monoclinic nickel tungstate [P2/c, No. 13], no spin by GGA-PBEsol → unit-cell parameter a 4.481 Å, b lattice parameter 5.548 Å, c 4.901 Å, mass density 8.356 g/cc, ⟨dNN⟩ 1.893 Å; vs experiment: NiWO4 (P2/c): a = 4.599, b = 5.664, c = 4.91 Å (powder X-ray diffraction, on the paper's own axes)
tetragonal ordered CdTe0.5S0.5 [P4/mmm, No. 123] by GGA-PBE → elastic Debye temperature θD 232.0 K
orthorhombic Fe2PtNi5 [Pmmm, No. 47] by SevenNet-0 (machine-learned potential) → cell volume per atom 12 A^3/atom
orthorhombic GaB3N2P2 [Pmm2, No. 25], at 2 GPa by DFT-LDA → calculated band gap Eg 0.4 eV
δ-molybdenum mononitride [P63mc, No. 186], +1% biaxial strain in the (0001) plane by r²SCAN → density of states within about 0.4 eV of the Fermi energy 0.378 states/eV per atom
trigonal Ga2AlAs3 [P3m1, No. 156] by HSE06+D3(BJ) → calculated band gap Eg 1.4 eV
WMo6 [Fmmm] by GGA-PBEsol → first-shell Mo bond distance (max.) 2.724 Å
tetragonal Ti2CoCu [P4/mmm, No. 123], +2% uniaxial strain along [100], other dimensions held by GGA-PBEsol → density of states within about 0.2 eV of the Fermi energy 1.173 states/eV per atom, mean Fermi velocity ⟨vF⟩ 2.661 10⁵ m/s, energy relative to the unstrained structure 2.511 meV/atom, uniaxial tensile stress (negative in compression) 4.738 GPa
hexagonal ordered CoP0.5As0.5 [P-6m2, No. 187] by DFT-LDA → density of states within about 0.2 eV of the Fermi energy 0.591 states/eV per atom, mean Fermi velocity ⟨vF⟩ 4.863 10⁵ m/s
HfZrC2 [Fd-3m] by r²SCAN → density of states within about 0.4 eV of the Fermi energy 0.133 states/eV per atom
rhombohedral Si5CGe4 [R3m, No. 160], +1% uniaxial strain along [1-100] by PET-OMAD-S (machine-learned potential) → cell volume per atom 19 A^3/atom
trigonal LiAu2 [P-3m1, No. 164] by GGA-PBEsol → ΔEf -0.3 eV per atom
CuAu-ordered In0.5Ga0.5P [P-4m2, No. 115] by PET-OMat-S (machine-learned potential) → single-crystal elastic constant C44 48.41 GPa, νH 0.266, Vickers hardness HV from an empirical formula 5.631 GPa, polycrystalline longitudinal elastic wave velocity vl 5.186 km/s, shear sound speed (polycrystalline) 2.930 km/s, elastic Debye temperature θD 338.4 K
InBAsP [Pmn21] by HSE06@PBE → calculated band gap Eg 0.8 eV
rhombohedral In2NAs [R3m, No. 160] by GGA-PBE → unit-cell parameter a 3.925 Å, c 20.02 Å, mass density 5.941 g/cc, ⟨dNN⟩ 2.321 Å, minimum first-shell coordination distance d_min of N 2.184 Å, first-shell N bond distance (max.) 2.337 Å
tetragonal TiMo3Co8 [P-4m2, No. 115] by GGA-PBEsol → ΔEf -0.1 eV per atom
tetragonal calcium disulfide [I4/mmm, No. 139] by GGA-PBE → ΔEf -1.2 eV per atom
vacancy-ordered double perovskite Cs2TeCl6 [Fm-3m], -1% uniaxial strain along [110] by GLLB-SC (remark: doubtful) → direction-averaged hole mass mh (harmonic mean) 2.287 m₀
hexagonal tantalum diselenide [P63/mmc, No. 194], +1.5% biaxial strain in the (0001) plane by GGA-PBE → density of states within about 0.2 eV of the Fermi energy 0.826 states/eV per atom
orthorhombic magnesium germanium nitride [Pna21, No. 33], +1% biaxial strain in the (001) plane by GGA-PBEsol → calculated smallest valence-to-conduction band gap at the same k-point 2.595 eV; vs experiment: MgGeN2 (Pna21): band gap 4.28 eV (film, optical transmittance)
orthorhombic ZrHfN [Pmn21, No. 31] by GGA-PBE → ΔEf -1.3 eV per atom
monoclinic ordered Rb0.5K0.5MnF4 [C2/m, No. 12] by r²SCAN → maximum spin magnetic moment on a single atom 3.770 μ_B
2H-silver, started as hcp by r²SCAN → density of states within about 0.2 eV of the Fermi energy 0.268 states/eV per atom, mean Fermi velocity ⟨vF⟩ 14.26 10⁵ m/s, VRH shear modulus G 31.01 GPa, Hill Young's modulus EH 84.82 GPa, E − E_fcc 4.69 meV/atom, νH 0.368; vs experiment: Ag (Fm-3m): shear modulus 28 GPa (single crystal), Young's modulus 81 GPa, Poisson's ratio 0.38 (bulk)
alpha-cesium lead bromide, +1.5% uniaxial strain along [110] by DFT-LDA → direction-averaged hole mass mh (harmonic mean) 0.137 m₀; vs experiment: unstrained CsPbBr3 (Pnma): hole mass 0.24 m_e (single crystal, angle-resolved photoelectron spectroscopy)
Ba2TiSnO6 [P4/mmm], +1.5% uniaxial strain along [100] by DFT-LDA → calculated smallest valence-to-conduction band gap at the same k-point 2.061 eV
tetragonal TaNbO5 [I4mm, No. 107] by GGA-PBE → cell volume per atom 19 A^3/atom
antifluorite potassium hexabromorhenate by GGA-PBE (remark: not the ground state) → maximum spin magnetic moment on a single atom 2.350 μ_B
orthorhombic ordered Ca0.5Sr0.5TiO3 [Pmm2, No. 25], -1.5% biaxial strain in the (001) plane by r²SCAN → electron effective mass 0.66 m₀
ScGe2SbTe5 [P3m1], +1% biaxial strain in the (0001) plane, other dimensions held by rev-vdW-DF2 → calculated band gap Eg 0.4 eV
monoclinic Li4H3O3I [P21/m, No. 11] by GGA-PBE → average I-site bond length (7 nearest neighbors) 2.890 Å
monoclinic ordered LiTa0.5Nb0.5O3 [C2/m, No. 12] by r²SCAN0 → calculated band gap Eg 6.3 eV
rhombohedral ordered Cd0.75Zn0.25S0.5Se0.5 [R3m, No. 160], +1.5% biaxial strain in the (11-20) plane by Stillinger-Weber (force field) → energy relative to the unstrained structure 4.336 meV/atom, mean in-plane normal stress in the tension-positive convention 1.825 GPa